Calculated properties

AlGa2PAs2 (No. 119), (001) in-plane biaxial strain of +1.6%, no out-of-plane cell relaxation by DD-r²SCANH => calculated electronic band gap 1.91 eV
3R β-CuCNS (No. 160) by r²SCAN+D4 => calculated electronic band gap 2.33 eV [measured: band gap 3.6 eV (beta, hexagonal (rhombohedral), powder, UV-visible absorption)]
ScCsTe2 (No. 194) by HSE => calculated electronic band gap 1.65 eV
HfBi2PbO6 (No. 146) by HSEsol => calculated electronic band gap 3.16 eV
PbMgF6 (No. 225) by HSE => calculated electronic band gap 5.22 eV
GaInLi2Se4 (No. 121) by HSE => calculated electronic band gap 2.25 eV
Be4Na4AsP3 (No. 107) by LDA => calculated electronic band gap 1.41 eV
MgAgSb (F-43m) by HSE => calculated electronic band gap 0.00 eV [measured: MgAgSb (I-4c2): band gap 0.16 eV (estimate from experiment)]
Au2KRbC4 (No. 115) by HSE => calculated electronic band gap 2.98 eV
NbW3 (P42/mmc) by HSEsol+SOC => calculated electronic band gap 0.00 eV
MgRa2F6 (No. 139) by HISS => calculated electronic band gap 9.62 eV
SnNi2Sc2 (No. 65) by PBEsol+DMFT => calculated electronic band gap 0.00 eV
Ga3In2NAs4 (No. 160), (0001) in-plane biaxial strain of +3%, no out-of-plane cell relaxation by HSE => calculated electronic band gap 0.00 eV
Al4ScAs5 (No. 82) by r²SCAN => calculated electronic band gap 1.98 eV
KBiTe2 (R3m) by LDA => calculated electronic band gap 0.92 eV
ZrSn2Se6 (No. 148), biaxially strained by -3.6% in the (0001) plane by optB88-vdW (remark: doubtful: the gap is so narrow that the bands may be crossed or inverted) => calculated electronic band gap 0.12 eV
VTaHf2S4Se4 (No. 12) by HSE06+D3(BJ) (remark: doubtful) => calculated electronic band gap 0.33 eV
CaSr3Br8 (No. 139), ε_[001] = -1.5%, uniaxial by B1WC => calculated electronic band gap 5.05 eV
SnPdLa2 (No. 123) by HSE => calculated electronic band gap 0.00 eV
RhRu2YB2 (No. 65) by M06-SX => calculated electronic band gap 0.00 eV
CaBaCO3F2 (No. 194) by HSE03 => calculated electronic band gap 6.62 eV
kesterite SnZnAg2Te4 by HSE => calculated electronic band gap 0.90 eV
HfMg2O4 (No. 227), under 4 GPa by HSE => calculated electronic band gap 6.21 eV
Zn5S2SeTe2 (No. 160) by LDA => calculated electronic band gap 0.17 eV